Computed values

* magnesium palladium copper oxide (MgPdCuO4) (Imma), Zn-on-Cu substitution, site fraction 1/4: DFT (r2SCAN) substitution energy -1.68 eV
* Ti2Co2Cu intermetallic (P4/mbm), (101) surface plane, film 10.5 angstroms in thickness: r2SCAN+rVV10 (remark: doubtful: it includes the strain energy of another functional's geometry) surface energy γ 2.49 J m⁻²
* barium titanium oxide (Ba2Ti13O22) (Cmce), C-on-O substitution (site 5 of 7), site fraction 1/44: SevenNet-l3i5 (machine-learned potential) substitution energy 4.58 eV
* AlInPSb (Pmm2), Cd-on-In substitution (site 3 of 3), site fraction 1/6: DFT (r2SCAN) lattice constant a 4.231 Å, length of lattice vector b 4.167 Å, unit cell dimension c 18.43 Å, average nearest-neighbor distance at the 4-coordinate dopant site 2.683 Å, change in average atomic volume -0.494 %
* wurtzite BP, Li-on-B substitution, site fraction 1/24: DFT (r2SCAN) lattice constant a 3.205 Å, unit cell dimension c 5.341 Å, average nearest-neighbor distance at the 4-coordinate dopant site 2.161 Å, change in average atomic volume 1.755 %
* barium yttrium gold oxide (Ba2YAuO6) (Fm-3m), neutral Y vacancy, 40-atom supercell: r2SCAN+rVV10 net μ_spin per cell 3 Bohr magnetons, highest spin magnetic moment among all atomic sites 0.358 Bohr magnetons
* Hf2Se3Te (Pm), Sb-on-Se substitution (site 2 of 3), site fraction 1/12: DFT (LDA) (remark: doubtful: it includes the strain energy of another functional's geometry) substitution energy 2.32 eV
* V2CrS6 (C2/m), sheet, 1 layer: DFT (r2SCAN) work function φ 6.01 eV
* HfTi4N4 (I4/m), (001) surface, 8.4 Å film: DFT-PBEsol average DOS within approximately ±0.2 eV of the Fermi level 0.444 states/eV per atom
* spinel GeMg2O4, Pt-on-Ge substitution, site fraction 1/8: PBEsol+SOC net μ_spin per cell 2.017 Bohr magnetons, highest spin magnetic moment among all atomic sites 1.016 Bohr magnetons, maximum on-site orbital magnetic moment (absolute value) 0.193 Bohr magnetons
* Mo3Se6Te2V (Pm): r2SCAN+D3(BJ) ΔHf -0.62 eV atom⁻¹
* hafnium germanide (Hf2Ge) (P-62m), Ti-on-Hf substitution (11-fold site), site fraction 1/18: OFR2 (remark: doubtful: it includes the strain energy of another functional's geometry) substitution energy 0.39 eV
* Al3As6Ga5Sb2 (Pm): DFT (r2SCAN) lattice constant a 8.201 Å, length of lattice vector b 4.097 Å, unit cell dimension c 12.25 Å
* hafnium zirconium titanium sulfide (Hf2ZrTiS8) (Pm), 2D slab, 1L: TASK electron affinity χ 5.40 eV
* tin telluride (Sn5Te7) (P-3m1), Br-on-Te substitution (site 1 of 4), site fraction 1/21: MS1 average DOS within approximately ±0.4 eV of the Fermi level 0.504 states/eV per atom
* orthorhombic antiperovskite Ba3GeO (001) surface, film 3.7 angstroms in thickness: DFT-PBEsol (remark: doubtful: the gap is so narrow that the bands may be crossed or inverted) computed band gap Eg 0.09 eV [expt.: Ba3GeO (Pnma): optical gap = 0.58 eV (at an unstated temperature, by diffuse reflectance, on a polycrystal)]
* magnesium scandium vanadium oxide (Mg2ScVO6) (R3): DFT (r2SCAN) lattice constant a 5.127 Å, unit cell dimension c 13.67 Å
* Ni2AuAgSn4 intermetallic (C2/m), (010) surface plane, film 8.2 angstroms in thickness: DFT (r2SCAN) mean nearest-neighbour distance 2.581 Å, extent of the slab's atomic coordinates along the surface normal 6.299 Å, smallest interatomic separation 2.527 Å
* CaTlI3 (P21/m), sheet, 3 layers: r2SCAN+rVV10 mean nearest-neighbour distance 3.156 Å, z_max − z_min of the atomic positions 18.36 Å, average spacing between adjacent layers 7.074 Å
* Nb9Mo7 intermetallic (Pm-3m), vanadium-on-Nb substitution (next to 7 Mo and 1 Nb), site fraction 1/18: DFT-PBEsol substitution energy 0.24 eV
* V4CrMn3 (P4/mmm): DFT (r2SCAN) ΔHf -0.11 eV atom⁻¹
* TaMo3 (C2/m), (100) surface, 7.9 Å film: hybrid DFT (HSE06) work function φ 3.92 eV
* Ni2InSn intermetallic (Pmm2), neutral Sn vacancy (site 3 of 3), pure-element reservoirs, 24-atom supercell: DFT (r2SCAN) ΔEf 1.70 eV
* cesium vanadium molybdenum oxide (CsVMo2O8) (P-3m1): DFT (LDA) highest spin magnetic moment among all atomic sites 1.742 Bohr magnetons